Within DFT-HSE06, ordered Y2As0.5Sb0.5Bi (Cmmm, #65) is found to have a mean atomic volume of 29.2 Å³ per atom.
Within DFT-r2SCAN, TiRuIr6 (P4/mmm) is found to have a mean atomic volume of 14.2 Å³ per atom.
NiZrSi (Imma, #74) was studied in rev-vdW-DF2, where its mean atomic volume equals 14.4 Å³ per atom.
Within rVV10, ordered Zr0.5Ti0.5SeS2 (Pm, #6) is found to have a mean atomic volume of 21.3 Å³ per atom.
SrRu2SiAs (I4mm) was studied in rev-vdW-DF2, where its mean atomic volume equals 18.8 Å³ per atom.
ordered BeCd0.5Zn0.5O2 (P3m1, #156) was studied in DFT-PBEsol, where its mean atomic volume equals 10.0 Å³ per atom.
Within r2SCAN+SOC, Mo3TaTi2 (Cmm2, #35) is found to have a mean atomic volume of 16.2 Å³ per atom.
Within Stillinger-Weber (force field), wurtzite CdS (P63mc) (+0.5% biaxial strain in the (11-20) plane) is found to have a mean atomic volume of 25.0 Å³ per atom. In experiments on unstrained CdS (P63mc), the volume is 25.12 Å³/atom (diffraction).